Computed values

[r2SCAN+rVV10] Br1 F1 K1 in I4/mmm, No. 139: formation energy = -1.99 eV atom⁻¹
[r²SCAN] Gd3W2B10 in P2/m: mean atomic volume = 11.2 Å3/atom
[r2SCAN+U] Al1 Fe1 O2 in R-3m, No. 166: shear modulus of elasticity = 103 GPa, tensile modulus = 260 GPa
[r²SCAN] F8 Np1 Sc1 in P422, No. 89: formation energy = -3.77 eV atom⁻¹
[r²SCAN] La1 Mn4 Sn2 in P4_2/mnm, No. 136: mean atomic volume = 21.2 Å3/atom
[r2SCAN+rVV10] B6 O9 Te2 Zr1 in P321, No. 150: formation energy = -2.26 eV atom⁻¹
[r²SCAN] Cs2 O3 Te1 in P321, No. 150: formation energy = -1.61 eV atom⁻¹
[optB86b-vdW] S1 Sn1 in P6_3mc, No. 186: mean atomic volume = 26.2 Å3/atom [experiment: S1 Sn1 (Pnma): volume = 24.54 Å³/atom (diffraction)]
[HSE06] Ag1 Cl2 Cs1 in P3_121, No. 152: calculated bandgap energy = 3.88 eV [experiment: Ag1 Cl2 Cs1 (Cmcm): optical gap = 4.17 eV (powder, UV-vis spectrum)]
[vdW-DF3-opt2] Au1 Bi2 Cl1 S3 in Cm, No. 8: density = 6.02 g/cm³, energy above the convex hull of competing phases = 105 meV/atom
[r²SCAN] Al5 Fe11 W4 in I4/m, No. 87: density = 9.67 g/cm³, E_coh per atom = 5.14 eV atom⁻¹, DOS at EF = 0.65 per eV per atom
[r2SCAN+U, by a search for non-collinear orders] F3 Li1 Mn1 in R3m, No. 160: M_tot (noncollinear) = 0.00 μB per formula unit